the Pb5Se3Te2(100) surface (C2/m) (12.9 Å thick film) was studied in HSE06, where its calculated min. direct gap equals 1.122 eV.

Within HSE06@PBE, NaAgClBr (R3m) is found to have a calculated min. direct gap of 3.727 eV.

Within HSE06@PBE, a sheet of GaS (P-6m2) (1 layer) is found to have a calculated min. direct gap of 3.599 eV. Measurements on bulk GaS (phase not stated) find a smallest direct gap of 3.05 eV (single crystal, 77 K).

Within HSE06, Sc2Sb2SeTe5 (Cm) is found to have a calculated min. direct gap of 0.394 eV.

Within AM05, the GeSi2(001) surface (C2/c) (9.7-Å-thick slab passivated with hydrogen) is found to have a calculated min. direct gap of 0.898 eV.

Within PBEsol, the Ga3Al2AsSb4(010) surface (Cm) (8.6 Å thick film) is found to have a calculated min. direct gap of 0.839 eV.

Within HSE06@PBE, a sheet of LaOBiS2 (P4/nmm) (2 layers) is found to have a calculated min. direct gap of 1.017 eV. In experiments on bulk LaOBiS2 (layered BiS2-type, P4/nmm), the band gap is 1.1 eV (ceramic, 300 K, ultraviolet photoemission).

A (010)-oriented film of KO3Cl (~11 Å thick, outermost O replaced by S) was studied in HSE06, where its calculated min. direct gap equals 4.713 eV.

The (010) surface of TaVO5 (P21/m) (5.6 Å film) was studied in r2SCANh, where its calculated min. direct gap equals 3.446 eV.

A nanosheet of H2CdO2 (P-3m1) (3-layer slab) was studied in HSE06@PBE, where its calculated min. direct gap equals 3.508 eV.

Within r2SCAN+D3(BJ), a sheet of Sb2SSeTe (R3m) (3 layers) is found to have a calculated min. direct gap of 0.533 eV.

the zinc blende CdO(110) surface (10.8 Å thick film) was studied in r2SCAN, where its calculated min. direct gap equals 0.662 eV. When bulk CdO (rocksalt, Fm-3m) is measured, the smallest direct gap is 2.3 eV (optical band gap).